| Compound | Symmetry | System | Method | Remark | Result | lab value |
|---|---|---|---|---|---|---|
| YBiSc2S6 | R3, #146 | - | r2SCAN | - | magnetization M 0.00 μB/atom | - |
| Ti4Au4C3 | P-3m1, #164 | - | r2SCAN | - | bulk modulus B 176 GPa | - |
| Ge4Se3S | Pm, #6 | - | HSE06 | - | calculated minimum direct band gap 1.48 eV; calculated band-gap energy (incl. SOC) 1.46 eV | GeS0.25Se0.75 (alloy, Pnma): band gap 1.27 eV (nanostructure, diffuse reflectance) |
| Pt2Hf8N7 | R-3m, #166 | - | r2SCAN | - | average volume per atom 12.8 Å3/atom | - |
| Cs3W2Si2N8(102) surface | I-42d, #122 | - | r2SCAN | - | surface energy σ 0.97 J/m² | - |
| KTa2Mo2Si8N16 | Amm2, #38 | - | r2SCAN | - | ρ_calc 4.85 g cm⁻³; energy above the lowest-energy combination of other phases 28 meV per atom; crystal binding energy relative to isolated atoms 6.05 eV atom⁻¹; DOS at the Fermi level 0.14 per eV per atom | - |
| NaTlCu12Al16Th2O48(100) surface | F23, #196 | - | r2SCAN | - | surface energy σ 1.75 J/m² | - |
| Hf4ZnC2Bi2 | R3m, #160 | - | r2SCAN | - | average volume per atom 19.7 Å3/atom | - |
| KSrPtRuO6 | P21/m | - | r2SCAN | - | shear modulus G 22 GPa; Young's modulus 57 GPa | - |
| NiRh2 | P63/mmc, #194 | - | r2SCAN | - | maximum on-site magnetic moment 1.07 μ_B; magnetization 0.77 T; unsigned degree of spin polarisation at EF 34 %; energy advantage of parallel spin alignment over the best alternative arrangement 7 meV per magnetic atom | - |
| HfB2O5 | P3121, #152 | - | r2SCAN | - | magnetization M 0.00 μB/atom | - |
| Ra3SnSi3Se | C2/m, #12 | - | r2SCAN+rVV10 | - | magnetization M 0.00 μB/atom | - |
| Ni8Cr2O11 | P-1, #2 | - | r2SCAN+U | - | ρ_calc 6.26 g cm⁻³; energy above the lowest-energy combination of other phases 34 meV per atom | - |
| TiGeSi10N16(100) surface | Pm, #6 | - | r2SCAN | may be polar | surface energy σ 2.20 J/m² | - |
| Zr3InC2Sb | R3m, #160 | - | r2SCAN | - | bulk modulus B 125 GPa | - |
| Heusler Ru2HfAl | - | - | r2SCAN | - | bulk modulus B 211 GPa | - |
| Y3Au3Sb4 | I-43d, #220 | - | r2SCAN | - | bulk modulus B 86 GPa | - |
| GaCr2VO6 | C2/c | ion: Cu, by: interstitial, directions: 1 | HSE06 (on a learned potential's structures, which DFT didn't relax again where its forces were small, with any size correction from that potential's own relaxations, and in HSE06's lattice) | - | HSE06-calculated migration energy Em of Cu_i along the easiest route 2.07 eV | - |
| Sn2GeO6 | P42/mnm, #136 | antimony at the tin position (SbSn) | the study of a defect (r2SCAN, against HSE06's band edges) | - | mid-gap defect formation energy in the most favourable chemical-potential limit -1.30 eV | - |
| LuThMn18Co20 | I4/m | - | r2SCAN | - | calculated band gap Eg 0.00 eV | - |
| Th3SbN3 | P42/mnm, #136 | - | HSE06 | - | calculated band gap Eg 1.05 eV | - |
| MgNiO2 | P4/m, #83 | - | HSE06 | - | formation energy from the elements -2.15 eV atom⁻¹ | - |
| Ni2Pt | Amm2, #38 | - | r2SCAN | the magnetic order is undecided | magnetization M 0.61 μB/atom | - |
| RuBe2H6 | R-3, #148 | - | r2SCAN | - | magnetization M 0.00 μB/atom | - |
| MgAl2SiN4(230) surface | Pmn21, #31 | - | r2SCAN | - | surface energy σ 2.24 J/m² | - |
| CsKCu2TeS | Pmmn | (001) surface | r2SCAN | - | surface energy σ 0.09 J/m² | - |
| NiGaGe | R-3m | (01-12) surface, no spin | r2SCAN | - | surface energy σ 1.07 J/m² | - |
| AgHf3Ti6S18 | P-3m1, #164 | - | r2SCAN | - | ρ_calc 4.18 g cm⁻³; energy above the lowest-energy combination of other phases 18 meV per atom; crystal binding energy relative to isolated atoms 5.21 eV atom⁻¹; DOS at the Fermi level 0.33 per eV per atom | - |
| GeO2 (germanium(IV) oxide) | Pbcn, #60 | - | r2SCAN | - | formation energy from the elements -1.80 eV atom⁻¹ | GeO2 (phase not stated): formation enthalpy -538 kJ/mol (298 K) |
| calcium ferrite-type CaAl2O4 | Pnma, #62 | - | r2SCAN | - | hole self-trapping energy 0.73 eV; self-trapped hole (STH) level above Ev 2.06 eV | - |
| RbBa11Th4Au24Zn8 | P6/mmm, #191 | - | r2SCAN | - | surface energy for the energetically favored orientation and termination 0.22 J/m²; work function ϕ of the energetically favoured termination of the easiest-to-form crystal face 1.95 eV | - |
| AgBe2InTe4 | I-42m, #121 | - | HSE06+D3 | - | magnetization M 0.00 μB/atom | - |